Calculated properties

CdCu2SSeSnTe2 (space group Cm, no. 8)
functional: BEEF-vdW
volume: 28.0 Å³ per atom

Mg2O7V2 (space group C2/m, no. 12)
functional: SCAN+rVV10
volume: 11.9 Å³ per atom
observed: Mg2O7V2 (P-1): volume = 12.13 Å³/atom (diffraction)